compound & space group & system & experiment & theory & remark & result \\
\hline
Sr5Al6 & P-6m2 & Sr-site Hf (HfSr) (14-fold site), 1 of 20 replaced & - & PBEsol & - & DOS near E_F (about ±0.4 eV) 0.576 states/eV per atom \\
Pb4S3Se & P-1 & Se-site Br (BrSe), 1 of 4 replaced & - & r2SCAN & - & theoretical largest gap near E_F 0.585 eV; theoretical E_gap (HOMO-LUMO) 0.000 eV \\
Ag15InSn4 & P4/mmm & neutral interstitial O atom (O_i), 40 atoms per supercell, pure elements as reference & - & BEEF-vdW & doubtful: it includes the strain energy of another functional's geometry & formation energy E_f -0.01 eV \\
TaMo4Se10 & P1 & 2D sheet, 1 ML & - & r2SCAN+D3(BJ) & - & ⟨d_NN⟩ 2.531 Å; thickness between the outermost atoms 3.328 Å; lattice constant a 5.774 Å; length of lattice vector b 16.68 Å \\
Ti6Bi2N(0001) & P-3m1 & film thickness 19.2 Å & - & r2SCAN+rVV10+SOC & - & surface energy σ 1.75 J/m² \\
CoNi & P-6m2 & - & CoNi (alloy, Fm-3m): saturation moment per atom = 1.235 μB (magnetic induction) & WC & - & net magnetization 1.21 μB per atom \\
TaPt2S3Se3 & P3m1 & - & - & r2SCAN+D3(BJ) & - & DOS near E_F (about ±0.4 eV) 0.230 states/eV per atom \\
InAlO2 & R-3m & neutral In vacancy (VIn), 28 atoms per supercell, pure elements as reference & - & HSE06 & doubtful: it includes the strain energy of another functional's geometry & formation energy E_f 2.98 eV \\
Mn2FeNi(100) & I-4m2 & film thickness 7.0 Å & - & HSE06 & doubtful & work function φ 4.15 eV \\
FePtNi2 & P4/mmm & - & - & PBEsol & - & DOS near E_F (about ±0.4 eV) 0.931 states/eV per atom; near-E_F spin polarization -54.03 %; largest on-site spin moment 3.036 μ_B \\
Sc4Au2CuGa & R-3m & Sn substituting for Ga, 1 in 4 & - & r2SCAN & - & lattice constant a 4.747 Å; cell parameter along the c axis 23.31 Å; average distance from the impurity site to the 14 nearest atoms 3.167 Å; relative change in volume per atom 1.364 % \\
AuAgCuIn3 & C2/m & - & - & r2SCAN & - & heat of formation -0.02 eV per atom \\
L12 DyAl3(111) & - & film thickness 7.3 Å & - & PBEsol & - & net magnetization 1.26 μB per atom \\
TaMo3S7Te & P3m1 & neutral Ta interstitial, 36-atom cell & - & rMS-RPBEl & - & DOS near E_F (about ±0.4 eV) 0.225 states/eV per atom \\
CoPt2Ni4 & C2/m & - & - & HSE06 & - & DOS near E_F (about ±0.2 eV) 0.248 states/eV per atom; near-E_F spin polarization -10.12 %; largest on-site spin moment 2.174 μ_B \\
Mg2ScPd & F-43m & - & - & PET-OMat-S (machine-learned potential) & without LO-TO splitting & highest phonon wavenumber at q = 0 (without LO–TO splitting) 281 cm⁻¹ \\